compound, space group, method, formation energy from the elements [eV atom⁻¹], experiment
AuCu3-type LuGa3, -, DFT (r2SCAN), -0.50, "formation enthalpy -209 kJ/mol, or -0.541 eV/atom (high-temperature direct synthesis calorimetry)"
Au2InGa2Sn, P-4m2, r2SCAN+rVV10, -0.18, -
HfCoSn, F-43m, DFT (r2SCAN), -0.35, -
norsethite BaMg(CO3)2, R-3c, HSE06+D3, -2.31, "formation enthalpy -2351 kJ/mol (298.15 K, temperature dependence of the solubility product)"
SrNpN2, R-3m, DFT (r2SCAN), -1.39, -
ZrP2S6, P4_2/m, vdW-DF3-opt2, -0.70, -
2H-CuInO2, P63/mmc, r2SCAN+rVV10, -1.36, -
Y3S7, Im-3m, DFT (r2SCAN), -1.40, -
Y2Re2Al, Cmce, DFT (r2SCAN), -0.15, -
AlGe6VO16, Pmmm, r2SCAN+rVV10, -2.13, -
SrAuBi, P6_3mc, r2SCAN+rVV10, -0.83, -
PbCu2O2, C2/c, DFT (r2SCAN), -0.79, -
LaSb2O4Cl, P4/mmm, DFT (LDA), -2.25, -
PbCd2F6, P-31m, r2SCAN+rVV10, -2.46, -
NbVC2, R-3m, DFT (r2SCAN), -0.54, -
Chevrel-phase AgMo6S8, -, DFT (r2SCAN), -0.75, -